Computed values

We ran r²SCAN on B2 PtAl (space group Pm-3m) and found that its volume is 14.4 Å3/atom.
When monoclinic cobalt nickel germanide (CoNi<sub>3</sub>Ge<sub>4</sub>) (space group Pm, no. 6) (uniaxial [001] strain of -3%) is calculated with GGA-PBEsol, the volume is 12.9 Å3/atom.
When tetragonal Na<sub>3</sub>AsSe<sub>4</sub> (space group P-42<sub>1</sub>c, no. 114) is calculated with GGA-PBE, the volume is 25.8 Å3/atom.
We ran AM05 on rhombohedral silver iodide (Ag<sub>2</sub>I<sub>3</sub>) (space group R-3c, no. 167) (at a pressure of 8 GPa) and found that its volume is 26.1 Å3/atom.
We ran SevenNet-l3i5 (machine-learned potential) on monoclinic lutetium scandium titanium oxide (LuScTi<sub>2</sub>O<sub>7</sub>) (space group C2/c, no. 15) and found that its volume is 13.9 Å3/atom.
When rhombohedral LiInPCl (space group R3m, no. 160) (at a pressure of 4 GPa) is calculated with PBE+D3, the volume is 19.8 Å3/atom.
When orthorhombic terbium manganese germanide (TbMnGe) (space group Pnma, no. 62) is calculated with GGA-PBE, the volume is 19.5 Å3/atom.
Experiment gives Ta2O5 (Pmmm) at ambient pressure a volume of 12.73 Å³/atom (diffraction). We ran GGA-PBE on orthorhombic tantalum oxide (Ta<sub>2</sub>O<sub>5</sub>) (space group Pmmn, no. 59) (at a pressure of 6 GPa) and found that its volume is 13.8 Å3/atom.